Computed values

formula & space group & case & experiment & functional & remark & result \\
\hline
In$_2$AsSb(100) slab & Pmn2$_1$ & 9.1 Å film & - & PBE+D4 & - & ionization potential (IP) 4.66 eV \\
SrZnAlSi$_2$ & P3m1 & - & - & SevenNet-l3i5 (machine-learned potential) & - & elastic modulus C$_{44}$ 13.96 GPa; Poisson's ratio (Hill) 0.332; aggregate compressional wave velocity V$_P$ 4.864 km s⁻¹; S-wave velocity of the polycrystalline material 2.439 km s⁻¹; Debye temperature from elastic constants 287.3 K \\
HfSiO$_4$ (hafnium(IV) silicate) & Cmmm & (010) slab, 13.1 Å film & - & HSE06@PBE & - & E$_{vac}$ − E$_{CBM}$ 5.01 eV \\
MnCrAl2O4Cl4 & Fmm2 & sheet, 2 layers & - & r2SCAN+rVV10 & - & magnetic moment per atom 0.58 Bohr magnetons per atom \\
Ba$_2$ZrTiO$_6$ & Fm$\bar{3}$m & substitutional hafnium on the zirconium site (HfZr), 1 in 4 & undoped Ba2ZrTiO6 (alloy, Pm-3m): band gap 3.3 eV (diffuse reflectance) & DFT-HSE06 & - & computed width of the largest electronic gap close to E$_F$ 3.935 eV; computed energy separation between the highest filled and lowest empty states 3.935 eV \\
Ti$_2$Cu(100) slab & I4/mmm & 7.2 Å film & - & DFT-r2SCAN & - & mean distance to the closest neighbouring atom 2.660 Å; film thickness measured between the outermost atomic centers 5.769 Å; min. internuclear distance 2.608 Å \\
HfZrCN & R3m & neutral vacancy on the nitrogen sublattice (VN), 28-atom cell & - & DFT-PBEsol & doubtful: the average over energy may be far from the value at the Fermi level itself, and can even change the other way & DOS within ~0.4 eV of E$_F$ 0.227 states/eV per atom \\
MgZnSiO$_4$ & Imma & substitutional indium on the silicon site (InSi), 1 in 8 & - & r2SCAN+rVV10 & - & net spin magnetic moment per cell 1 μB; maximum local spin moment 0.056 μB \\